Computed values

compound & symmetry & system & functional & remark & result & observed \\
\hline
Mg6Pd2Ga & P-3m1 & - & PET-MAD-S 1.6 (machine-learned potential) & - & volume 18.0 Å³ per atom & - \\
MgO & P3m1, No. 156 & - & QSGW & - & theoretical band gap 7.66 eV & MgO (magnesia, Fm-3m): band gap = 7.8 eV \\
LiAuO$_2$ & Cmcm, No. 63 & - & SevenNet-0 (machine-learned potential) & without LO-TO splitting & highest zone-center phonon 608 cm⁻¹ & - \\
K4Na2AsP & P-6m2 & - & DFT (r2SCAN) & - & electron effective mass 0.16 electron masses & - \\
WMo5 & C2/m & - & LDA (VWN) & - & theoretical band gap 0.00 eV & - \\
TiGeO$_4$ & Cmmm, No. 65 & - & DFT (r2SCAN) & without LO-TO splitting & highest zone-center phonon 826 cm⁻¹ & - \\
Sc$_2$SbSe & R$\bar{3}$m, No. 166 & - & DFT (LDA) & - & volume 21.3 Å³ per atom & - \\
Nb3W2Al & P4/mmm & - & hybrid DFT (HSE06) & - & formation energy -0.15 eV per atom & - \\
Ti$_3$GaC & Cmcm, No. 63 & uniaxially strained by -2.4% along [001] & DFT (r2SCAN) & without LO-TO splitting & highest zone-center phonon 654 cm⁻¹ & - \\
Mg2Cd3S2Te3 & Imm2 & - & DFT (r2SCAN) & - & static dielectric constant 9.0 & - \\
SrAl$_2$Se$_4$ & P4/nbm, No. 125 & - & LC-ωPBE & - & theoretical band gap 8.48 eV & - \\
RbKAuSb & P2$_1$/m, No. 11 & - & DFT (r2SCAN) & without LO-TO splitting & highest zone-center phonon 177 cm⁻¹ & - \\
Ba2Zn2O2SeTe & P3m1 & - & PET-OMat-S (machine-learned potential) & without LO-TO splitting & highest zone-center phonon 547 cm⁻¹ & - \\
VSi$_2$ & Fm$\bar{3}$m, No. 225 & - & SevenNet-l3i5 (machine-learned potential) & - & volume 15.3 Å³ per atom & VSi2 (P6422): volume = 12.82 Å³/atom (diffraction) \\
NaLi$_5$H$_4$At$_2$ & C222, No. 21 & - & DFT-PBEsol & doubtful: two programs disagree under PBEsol & static dielectric constant 21.7 & - \\
TiVSi & P4/nmm & +1% uniaxial strain along [100] & hybrid DFT (HSE06) & - & lowest optical phonon at the zone centre (negative if imaginary) 172.1 cm⁻¹ & - \\
Ba$_2$NiAuAs$_2$ & P$\bar{6}$m2, No. 187 & - & sX-LDA & - & density of states within about 0.2 eV of the Fermi level 0.199 states/eV per atom & - \\
MgAgZn2Se4 & I-42m & - & hybrid DFT (HSE06) & - & formation energy -0.69 eV per atom & - \\
In$_6$AlAs$_6$Sb & R3m, No. 160 & P = 1 GPa & DFT-PBEsol & - & lowest optical phonon at the zone centre (negative if imaginary) 22.68 cm⁻¹ & - \\
V3Cr5 & P4/mmm & - & DFT (r2SCAN) & - & theoretical band gap 0.00 eV & - \\
Ba3SrAu2O4Br2 & Cm & on the lattice of Ba3SrAu2O4I2 & DFT-PBEsol & - & theoretical smallest direct gap 2.346 eV & - \\
BaMnGe & P4/nmm, No. 129 & P = 1 GPa & DFT (r2SCAN) & doubtful: it relaxed to a cell whose proportions differ from the given one's by over 8% & density of states within about 0.2 eV of the Fermi level 0.570 states/eV per atom; spin polarisation near the Fermi level 0.16 %; largest spin moment on one atom 4.118 μB & BaMnGe (P4/nmm) at ambient pressure: ordered moment = 3.7 μB (powder, for Mn, neutron diffraction) \\
CoNiAgCu & Pmm2, No. 25 & - & PET-OMat-S (machine-learned potential) & - & shear modulus (Hill average) 49.22 GPa; Young's modulus (Hill average) 132.4 GPa; Poisson's ratio (Hill average) 0.345; longitudinal speed of sound in a polycrystal 4.728 km/s; transverse speed of sound in a polycrystal 2.297 km/s; elastic Debye temperature 328.0 K & - \\
L12 HfPt$_3$ & Pm$\bar{3}$m, No. 221 & - & r2SCAN+SOC & - & volume 16.0 Å³ per atom & HfPt3 (P63/mmc): volume = 15.83 Å³/atom (diffraction) \\